Crystal; Symmetry; System; Functional; Result; lab value
cesium tellurite; P3̄; -; r²SCANh; V/N 26.5 A^3/atom; -
CaCd₂As₂; P3̄m1; -; r²SCAN+rVV10; total magnetic moment per atom 0.00 μB/atom; -
Sc2C; R-3m; -; DFT-r2SCAN; "largest atom-resolved magnetic moment 0.02 μ_B; spontaneous magnetization 0.04 T; absolute DOS spin polarization at EF 37 %; E(lowest non-FM order) − E(FM) 2 meV per magnetic atom"; -
Cs₂PoF₆; Cmcm; -; DFT-HSE06; "computed minimum vertical gap between the valence and conduction bands 6.40 eV; density ρ 5.35 g cm⁻³; decomposition energy ΔEd (compound minus competing phases) 21 meV per atom"; -
CsKO₂; Pmn2₁; -; DFT-r2SCAN; total magnetic moment per atom 0.00 μB/atom; -
scandium(III) selenide; Fddd; -; DFT-r2SCAN; "density ρ 4.48 g cm⁻³; decomposition energy ΔEd (compound minus competing phases) -100 meV per atom; cohesive energy of the solid 5.10 eV/atom"; density = 4.55 g/cm³ (Sc2S3 type, orthorhombic, 298 K), cohesive energy = 4.91 eV per atom (heats of formation)
Na6Si2O7; P1; -; DFT-r2SCAN; V/N 12.8 A^3/atom; -
KYbSi₂O₆; C2/c; -; the Hubbard-I limit (on PBEsol, with multiplets scaled to measurement); "lanthanide valence in the Hubbard-I approximation 3; charge transfer energy ΔCT from the occupied bands to the 4f shell 4.3 eV"; -
diiridium phosphide; Fm3̄m; -; DFT-PBE; bulk modulus B0 279 GPa; bulk modulus = 306 GPa (cubic anti-fluorite (CaF2-type), 300 K, synchrotron powder XRD in diamond anvil cell)
Co₄NiPt; P6̄; -; DFT-r2SCAN; V/N 11.5 A^3/atom; -
Fe(OH)2F; C2; transition: Néel; r²SCAN linear response, mean field; mean-field T_N from linear-response exchange constants 737 K; -
NiFeO(AsO₄); P1̄; -; DFT-HSE06; "largest atom-resolved magnetic moment 4.00 μ_B; spontaneous magnetization 0.00 T; E(lowest non-FM order) − E(FM) -49 meV per magnetic atom"; -
Na2NiO2; Cmc21; no spin; r²SCAN+rVV10; "shear modulus μ 32 GPa; Young's modulus 86 GPa"; -
Ruddlesden–Popper Cs₂PbI₂Cl₂; -; -; DFT-PBE; enthalpy of formation -1.47 eV/atom; -
TlMnO(OH)₃; C2; -; r²SCAN+U+rVV10; "largest atom-resolved magnetic moment 2.45 μ_B; spontaneous magnetization 0.00 T; E(lowest non-FM order) − E(FM) -77 meV per magnetic atom"; -
MnSiF6; P312; -; r²SCAN+U; computed minimum vertical gap between the valence and conduction bands 5.86 eV; -